NaPb (space group P4/mmm) by DFT (r2SCAN) => mean atomic volume 28 Å^3/atom; vs measured: NaPb (I41/acd): volume 31.04 Å³/atom (diffraction)
zircon-type ZrSiO4 by DFT (PBE) => mean atomic volume 11 Å^3/atom; vs measured: volume 10.91 Å³/atom (diffraction)
ZnSiN2 (space group No. 156), pressurized to 1.5 GPa by PET-OMAD-S+D3(BJ) (machine-learned potential) => mean atomic volume 10 Å^3/atom
body-centered tetragonal In, under uniaxial strain of -2.4% in the [100] direction by DFT (PBEsol) => mean atomic volume 25 Å^3/atom; vs measured: unstrained In (I4/mmm): volume 25.49 Å³/atom (diffraction)
cubic BN, pressurized to 12 GPa by PW91 => mean atomic volume 6 Å^3/atom; vs measured: BN (F-43m) at ambient pressure: volume 5.91 Å³/atom (diffraction)
HgAlGaS4 (space group I-4) by DFT-LDA => mean atomic volume 21 Å^3/atom
ZnCd3O4 (space group Pm-3m) by DFT (PBE) => mean atomic volume 13 Å^3/atom
GaN by PBEsol+D3(BJ) => mean atomic volume 12 Å^3/atom; vs measured: volume 11.52 Å³/atom (diffraction)